Within PBEsol0, trigonal In4SbAs3 in P3m1, no. 156 (-1.6% biaxial strain in the (0001) plane) is found to have a calculated minimum direct band gap of 0.747 eV.
Within PBE, Ca3BAsO3 in P63/mmc is found to have a calculated minimum direct band gap of 2.223 eV.
orthorhombic HfGeO4 in Cmmm, no. 65 (on the lattice of HfSiO4) was studied in PW91, where its calculated minimum direct band gap equals 1.903 eV.
zinc-blende ZnSe in F-43m, no. 216 (+3% biaxial strain in the (001) plane, other dimensions held) was studied in GW (G₀W₀@PBE), where its calculated minimum direct band gap equals 2.012 eV. As measured, ZnSe (F-43m) has a band gap of 2.7 eV (p-type).
tetragonal InGaN2 (indium gallium nitride) in P-4m2, no. 115 was studied in HSE06@PBE, where its calculated minimum direct band gap equals 1.462 eV. Experiment gives In0.5Ga0.5N (alloy, wurtzite, P63mc) a band gap of 1.75 eV (film, 295 K, optical absorption).
Within HSE06, cubic AlN (aluminum nitride) in Fm-3m, no. 225 (-0.8% biaxial strain in the (111) plane) is found to have a calculated minimum direct band gap of 7.553 eV. As measured, AlN (F-43m) has a smallest direct gap of 5.93 eV (film, spectroscopic ellipsometry).
monoclinic BiSbSeTe2 in Cm, no. 8 was studied in HSE06@PBE, where its calculated minimum direct band gap equals 0.536 eV.
HgZnS2 in R3m was studied in HSE06@PBE, where its calculated minimum direct band gap equals 1.410 eV.
Within HSE06@PBE, orthorhombic Mg3B2S6 in Pnnm, no. 58 is found to have a calculated minimum direct band gap of 3.062 eV.
cubic perovskite CaSnO3 in Pm-3m, no. 221 was studied in LDA (VWN), where its calculated minimum direct band gap equals 2.231 eV.
Hf2ZrSnSe8 in I-42m was studied in AM05, where its calculated minimum direct band gap equals 0.711 eV.
wurtzite GaN in P63mc (-1% uniaxial strain along [0001]) was studied in r2SCAN, where its calculated minimum direct band gap equals 2.352 eV. In the lab, unstrained GaN (wurtzite, P63mc) shows a band gap of 3.4 eV (optical).
Within PBE, rhombohedral TiSi6C7 in R3m, no. 160 (+1.5% biaxial strain in the (0001) plane, other dimensions held) is found to have a calculated minimum direct band gap of 1.493 eV.
Within HSE06, cubic Al3GaAs4 (aluminum gallium arsenide) in P-43m, no. 215 is found to have a calculated minimum direct band gap of 1.980 eV. Experiment gives Ga0.25Al0.75As (alloy, F-43m) a smallest direct gap of 2.42 eV (300 K, Schottky barrier photoresponse).
Within GW (G₀W₀@PBE), orthorhombic HfSiO4 in Cmmm, no. 65 (+1.5% shear strain between [010] and [100]) is found to have a calculated minimum direct band gap of 3.850 eV.
monoclinic Mo4S3Se3Te2 in Pm, no. 6 was studied in SCAN, where its calculated minimum direct band gap equals 1.116 eV.
Within r2SCAN, BeSeO4 in I-4 (on the lattice of BeSO4) is found to have a calculated minimum direct band gap of 5.693 eV.
Within GLLB-SC, rhombohedral RbYS2 (rubidium yttrium sulfide) in R-3m, no. 166 is found to have a calculated minimum direct band gap of 5.195 eV.
Within LDA, InSc3O6 in Pm is found to have a calculated minimum direct band gap of 2.705 eV.
A 2D sheet of HfSSe was studied in LAK, where its calculated minimum direct band gap equals 1.325 eV.
Within HSE06, trigonal HfZrTiO6 (hafnium zirconium titanium oxide) in P3m1, no. 156 is found to have a calculated minimum direct band gap of 3.495 eV.
Within HSE06@PBE, monoclinic LiYO2 (-2.4% biaxial strain in the (001) plane) is found to have a calculated minimum direct band gap of 5.851 eV.
cubic BaTiO3 in Pm-3m, no. 221 (+1% uniaxial strain along [110]) was studied in r2SCAN, where its calculated minimum direct band gap equals 2.255 eV. Measurements on unstrained BaTiO3 (Pm-3m) find a band gap of 3.41 eV (thermal gap from high-temperature equilibrium conductivity (above 600 C), conductivity minimum vs PO2).
Within HSE06, a sheet of WMoS4 (+2% biaxial strain in its plane) is found to have a calculated minimum direct band gap of 1.978 eV.